Calculated properties

| compound | space group | system | functional | remark | result | expt. |
|---|---|---|---|---|---|---|
| NaOsO3 | Pnma | - | HSE06 | - | computed energy gap 0.00 eV | band gap = 0.1 eV (extrapolated to 0 K, by optical conductivity) |
| VNbCSn | No. 187 | - | PBEsol | without LO-TO splitting | highest Γ-point phonon frequency 659 cm-1 | - |
| W6Nb3Mo3Pt4 | Fmm2 | - | r2SCAN | - | average DOS within approximately ±0.4 eV of the Fermi level 0.868 states/eV per atom | - |
| Ba2CaSeO6 | Fm-3m | (110) surface, 8.7 Å film | PBEsol | - | conduction band minimum below the vacuum level 3.31 eV | - |
| NiAg₇ | No. 225 | - | vdW-DF-cx | doubtful | average DOS within approximately ±0.4 eV of the Fermi level 0.388 states/eV per atom | - |
| SrRhCoO6 | P312 | - | optB88-vdW | - | average DOS within approximately ±0.4 eV of the Fermi level 0.799 states/eV per atom; spin polarisation near the Fermi level -7.13 %; maximum site-projected spin moment 0.689 Bohr magnetons | - |
| IrInO₄ | No. 13 | - | MS2 | - | average DOS within approximately ±0.4 eV of the Fermi level 0.700 states/eV per atom | - |
| ZrTi6Sn4 | C2/m | Sb substituting for Sn (12-fold site), 1 in 12 | r2SCAN | - | lattice constant a 9.871 Å; length of lattice vector b 5.702 Å; c-axis lattice parameter 8.200 Å; mean dopant-site bond length (CN = 12) 3.093 Å; volume change per atom -0.100 % | - |
| NbS | P3m1 | B substituting for S, 1 in 18 | PBEsol | - | ΔE_sub 0.66 eV | - |
| TaW₂Mo(110) | No. 225 | film thickness 9.0 Å | SOGGA | doubtful | average DOS within approximately ±0.2 eV of the Fermi level 0.703 states/eV per atom | - |
| FeIn2Se4 | I-42m | (101) surface, 10.3 Å film | PBEsol+DMFT | - | computed energy gap 0.31 eV | - |
| Ca₉Ag₁₈CdGa₁₇ | No. 107 | - | r2SCAN | - | lattice constant a 13.23 Å; c-axis lattice parameter 10.63 Å | - |
| ZrTiAs₂ | No. 186 | Mn at the Ti position, 1/8 substitution | HSE06 | doubtful: it includes the strain energy of another functional's geometry | ΔE_sub 1.46 eV | - |
| K₂CuPbN₆O₁₂ | No. 69 | neutral K-site vacancy, 44 atoms per supercell | HSE06 | - | net spin magnetisation per cell 3 Bohr magnetons | - |
| Co3Zn | P-6m2 | (11-20) surface, 5.0 Å film | PET-OMat-S (machine-learned potential) | - | surface energy per unit area 1.98 J/m^2 | - |
| LiH2N | C2/c | sheet, 1 layer | MVS | - | conduction band minimum below the vacuum level 0.72 eV | - |